DFT results

1. face-centered cubic Nb: PBEsol density of states within about 0.2 eV of the Fermi energy 1.525 states/eV per atom
2. rhombohedral MoAl in R-3m, on the lattice of TiAl: revPBE density of states within about 0.2 eV of the Fermi energy 0.702 states/eV per atom, ⟨vF⟩ 5.307 10⁵ m/s
3. orthorhombic Cr3GaB4 in Pmmm, +1.2% biaxial strain in the (001) plane: LDA density of states within about 0.2 eV of the Fermi energy 0.578 states/eV per atom
4. hexagonal ReAsF in P-6m2, at 0.5 GPa: r2SCAN+rVV10 density of states within about 0.2 eV of the Fermi energy 0.684 states/eV per atom
5. NiAs-type CrTe, +1.5% shear strain between [11-20] and [0001]: LDA density of states within about 0.2 eV of the Fermi energy 0.737 states/eV per atom, ⟨vF⟩ 3.719 10⁵ m/s, spin polarization around the Fermi energy 37.54 %, max. atomic spin moment ms 3.377 Bohr magnetons, E_strain 0.798 meV atom⁻¹, shear stress τ 0.820 GPa [experiment: unstrained CrTe (NiAs type, P63/mmc): ordered moment 2.45 μB (for Cr)]
6. trigonal FeNiTe2 in P-3m1, -4.5% biaxial strain in the (10-10) plane, other dimensions held: PBEsol density of states within about 0.2 eV of the Fermi energy 0.796 states/eV per atom, ⟨vF⟩ 3.488 10⁵ m/s, E_strain 72.49 meV atom⁻¹, ⟨σ∥⟩ (tension positive) -16.74 GPa
7. TiZrPTe2, sheet, +1.2% uniaxial strain in its plane, at right angles to a shortest lattice vector: PBEsol density of states within about 0.2 eV of the Fermi energy 0.459 states/eV per atom, E_strain 0.900 meV atom⁻¹, 2D uniaxial stress σ (positive in tension) 1.326 N/m
8. tetragonal Pt2Si in I4/mmm: WC density of states within about 0.2 eV of the Fermi energy 0.254 states/eV per atom, ⟨vF⟩ 10.43 10⁵ m/s
9. hexagonal V2SbTe2 in P6_3/mmc, on the lattice of Ni2SbTe2: rev-vdW-DF2 density of states within about 0.2 eV of the Fermi energy 1.040 states/eV per atom, spin polarization around the Fermi energy 74.44 %, max. atomic spin moment ms 0.626 Bohr magnetons
10. CoAl in Pmm2, -2.25% uniaxial strain along [001], other dimensions held: PBE density of states within about 0.2 eV of the Fermi energy 0.761 states/eV per atom, spin polarization around the Fermi energy -39.98 %, max. atomic spin moment ms 1.202 Bohr magnetons
11. rock-salt ZrN in Fm-3m: PBE density of states within about 0.2 eV of the Fermi energy 0.339 states/eV per atom, ⟨vF⟩ 10.06 10⁵ m/s, G_VRH 151.9 GPa, Hill Young's modulus EH 379.2 GPa, elastic constant C11 536.4 GPa, elastic constant C12 108.1 GPa [experiment: shear modulus 157 GPa (cubic rocksalt), Young's modulus 510 GPa (fcc), C11 471 GPa (rock salt), C12 88 GPa (295 K, neutron scattering)]
12. rhombohedral IrNi3Si4 in R3: r2SCAN+rVV10 density of states within about 0.2 eV of the Fermi energy 0.240 states/eV per atom
13. monoclinic TiTa3Nb2C3 in Cm: PBEsol density of states within about 0.2 eV of the Fermi energy 0.325 states/eV per atom
14. C11b MoSi2: PBEsol density of states within about 0.2 eV of the Fermi energy 0.088 states/eV per atom
15. monoclinic Ni2Cu5 in C2/m, -2% biaxial strain in the (001) plane: PBE density of states within about 0.2 eV of the Fermi energy 0.590 states/eV per atom, E_strain 7.107 meV atom⁻¹, ⟨σ∥⟩ (tension positive) -4.885 GPa
16. cubic Ti in Im-3m: LDA density of states within about 0.2 eV of the Fermi energy 2.024 states/eV per atom, ⟨vF⟩ 3.296 10⁵ m/s
17. CrSbS3, sheet, +2.4% biaxial strain in its plane: PBEsol density of states within about 0.2 eV of the Fermi energy 0.500 states/eV per atom, spin polarization around the Fermi energy 94.62 %, max. atomic spin moment ms 2.740 Bohr magnetons, E_strain 4.774 meV atom⁻¹, mean in-plane 2D stress (positive = tensile) 1.390 N/m
18. orthorhombic Sn2C in Imma: LDA density of states within about 0.2 eV of the Fermi energy 0.387 states/eV per atom
19. white tin (Sn), +2% biaxial strain in the (001) plane, other dimensions held: revTPSS density of states within about 0.2 eV of the Fermi energy 0.485 states/eV per atom, ⟨vF⟩ 12.75 10⁵ m/s
20. orthorhombic PtSi in Pnma, at 6 GPa: r2SCAN density of states within about 0.2 eV of the Fermi energy 0.218 states/eV per atom
21. tetragonal CuSn3O4 in P4mm, at 3 GPa: LDA density of states within about 0.2 eV of the Fermi energy 0.212 states/eV per atom
22. monoclinic PtGeNi2Si4 in Pm, on the lattice of PtPdNi2Si4: PBE density of states within about 0.2 eV of the Fermi energy 0.442 states/eV per atom
23. orthorhombic Pt2GeSi in Pmc2_1: LDA density of states within about 0.2 eV of the Fermi energy 0.249 states/eV per atom
24. NbS2, free-standing 2D crystal, +1.5% uniaxial strain in its plane, at right angles to a shortest lattice vector: PBE density of states within about 0.2 eV of the Fermi energy 0.896 states/eV per atom, E_strain 1.682 meV atom⁻¹, 2D uniaxial stress σ (positive in tension) 1.277 N/m
25. PdPtTe2 in P-3m1: WC density of states within about 0.2 eV of the Fermi energy 0.515 states/eV per atom, ⟨vF⟩ 5.802 10⁵ m/s
26. CdTiO2Te in P4/mmm: optB86b-vdW density of states within about 0.2 eV of the Fermi energy 0.236 states/eV per atom
27. rhombohedral Lu2SbBi in R-3m: LDA density of states within about 0.2 eV of the Fermi energy 0.158 states/eV per atom, ⟨vF⟩ 7.444 10⁵ m/s
28. hexagonal NbMoN2 in P-6m2, at 5 GPa: r2SCAN density of states within about 0.2 eV of the Fermi energy 0.377 states/eV per atom
29. Fe2Pt3MnNi2 in Pmm2: PBEsol (remark: not the ground state) density of states within about 0.2 eV of the Fermi energy 0.960 states/eV per atom, spin polarization around the Fermi energy -42.66 %, max. atomic spin moment ms 3.244 Bohr magnetons
30. tetragonal SbGaAl2N4 in P-42m: LDA density of states within about 0.2 eV of the Fermi energy 0.310 states/eV per atom
31. Zn4SSeTe2 in P2/m: PBE (remark: doubtful) density of states within about 0.2 eV of the Fermi energy 0.267 states/eV per atom
32. tetragonal ZnNiPCl in I-4m2, at 1.5 GPa: PBE density of states within about 0.2 eV of the Fermi energy 0.559 states/eV per atom